First-principles data

[DD-r²SCANH] LiAlS2 [Pna21]: computed band gap = 6.37 eV
[r²SCAN+rVV10] rhombohedral K3Au3PbPo [R3m]: density = 7.67 g/cm³, energy above competing phases = 122 meV/atom, cohesive energy = 2.90 eV/atom
[DFT-r2SCAN] hexagonal LaIrPbH2 [P63/mmc]: magnetic moment = 0.00 μB/atom
[DFT-PBE] orthorhombic BaNiO2 [Cmcm]: volume = 16.1 Å³/atom [experiment: volume = 15.58 Å³/atom (diffraction)]